Crystal  Symmetry  System  Functional  Remark  Result  observed
Ta$_4$MoAs$_4$ (tantalum molybdenum arsenide)  I4/m, tetragonal  -  the Boltzmann equation for a metal (r²SCAN, scaled by Ziman's formula, with PBEsol's spin-orbit correction)  -  Ziman resistivity ρ$_e$-ph at T = 77 K (r²SCAN plus SOC correction, if any) 10.34 μΩ-cm  -
Zr-Co-Al compound Zr$_6$CoAl$_2$  P$\bar{6}$2m, hexagonal  -  DFT-r2SCAN  -  volume per atom 20 Å^3/atom  -
LiZr2N3  Cmcm  (010) surface  DFT-r2SCAN  -  surface formation energy 1.3 J/m2  -
Mn-Ga-Al compound MnGaAl$_2$  P4$_2$/mnm, tetragonal  (111) slab  DFT-r2SCAN  -  surface formation energy 1.4 J/m2  -
Sr$_{12}$Co$_{10}$O$_{27}$ (strontium cobalt oxide)  P1, triclinic  -  r²SCAN+U  the magnetic order is undecided  maximum on-site magnetic moment 2.74 μB; saturation magnetization 0.01 T; abs((N_↑ − N_↓)/(N_↑ + N_↓)) at E$_F$ 7 %  -
GaMgO$_{12}$P$_3$Ti  R3c, rhombohedral  -  r²SCAN+U, quasi-harmonic to first order  -  r2SCAN+U CTE along c at 300 K 9.0 ppm/K  -
Ta3Be2  P4/mbm  (211) surface  DFT-r2SCAN  -  surface formation energy 3.0 J/m2  -
LiOH  P4/nmm  -  HSE06+D3  -  highest zone-centre vibrational wavenumber from HSE06, excluding the LO shift 3919 cm-1; HSE06 intensity of the strongest IR band as a share of the total IR intensity 45 %; IR intensity of the strongest mode (HSE06) 470 km/mol per formula unit; total IR intensity per unit volume (HSE06) 42.42 km/mol per Å³; position of the strongest IR peak (HSE06) 339 cm-1  highest zone-centre phonon 3678 cm⁻¹ (powder, infrared absorption)
AlMoO$_3$ (aluminum molybdenum oxide)  P2$_1$/m, monoclinic  -  r²SCAN+U  -  volume per atom 12 Å^3/atom  -
2H-tantalum(IV) sulfide  -  -  DFT-r2SCAN  -  width of the transparency window above the lowest plasmon 0.73 eV; width of the photon-energy interval showing hyperbolic behaviour 0.65 eV; chroma C* 9; CIE L* 55; a* (CIE 1976 L*a*b*) 3; CIE 1976 colour parameter b* -8  -
ZnBeTe$_2$ (zinc beryllium telluride)  P$\bar{4}$m2, tetragonal  -  DFT-r2SCAN  -  bulk modulus 54 GPa  -
Al$_2$GeS  I$\bar{4}$2d, tetragonal  temperature: 600, carriers: holes, doping: 19  DFT-r2SCAN  -  hole mobility μ$_h$ at 600 K along the second-highest-mobility axis (AMSET) 15 cm²/Vs; Fröhlich scattering fraction for holes in the impurity-free crystal at 600 K 90 %; polar optical phonon scattering rate of holes in the pure crystal at 600 K 81.4 per ps; μ$_p$ from AMSET at 600 K and 10¹⁹ holes/cm³ 12 cm²/Vs; AMSET electrical conductivity at 600 K for a hole concentration of 10¹⁹ cm⁻³ 19 S/cm; AMSET best-axis power factor S²σ at optimal hole doping at 600 K 42.9 μW/(cm K²)  -
BaCdO2  Pnma  temperature: 300, carriers: electrons, doping: 19  DFT-r2SCAN  -  AMSET n-type PF_best/PF_worst at 300 K and the optimal doping for the best axis 1.1; peak n-type ZT at 300 K with an assumed lattice thermal conductivity 0.09; deformation potential Ξ of the conduction band 2.1 eV; electronic contribution to the dielectric constant as entered in AMSET 4.6  -
Ti-Mo-Ga compound Ti$_3$MoGa$_2$  P$\bar{3}$m1, trigonal  -  DFT-r2SCAN  -  G 79 GPa; Young modulus 202 GPa  -
Li$_2$WS$_4$ (lithium tungsten sulfide)  P$\bar{4}$2m, tetragonal  -  TASK  -  calculated energy difference ΔE$_g$ between the smallest direct and fundamental band gaps in TASK 0.47 eV  -
Ba-Cd compound BaCd  Pm$\bar{3}$m, cubic  -  r²SCAN+rVV10  -  magnetic moment per atom 0.0 μB/atom  -
HfTiIr6  P4/mmm  (111) surface  DFT-r2SCAN  -  surface formation energy 2.9 J/m2  -
AsCa$_2$NZn  P2$_1$/m, monoclinic  -  DFT-HSE06  -  E$_f$ -0.9 eV per atom  -
AgAl$_3$As$_2$Te$_2$  P$\bar{4}$m2, tetragonal  -  DFT-r2SCAN  -  ε(0) 10  -
Ba$_5$Cr$_5$O$_{14}$ (barium chromium oxide)  P$\bar{3}$m1, trigonal  (01$\bar{1}$1) slab  DFT-r2SCAN  -  surface formation energy 0.9 J/m2  -
YMnB (yttrium manganese boride)  P4/nmm, tetragonal  -  DFT-r2SCAN  -  bulk modulus 78 GPa  -
Y3Sb5O12  I-43m  (211) surface  DFT-r2SCAN  may be polar  surface formation energy 0.9 J/m2  -
Ca2Ga3Ge  Pmm2  -  DFT-r2SCAN  -  bulk modulus 56 GPa  -
CuMgInTe$_3$ (copper magnesium indium telluride)  C222$_1$, orthorhombic  -  DFT-r2SCAN  -  calculated minimum direct band gap 0.92 eV  -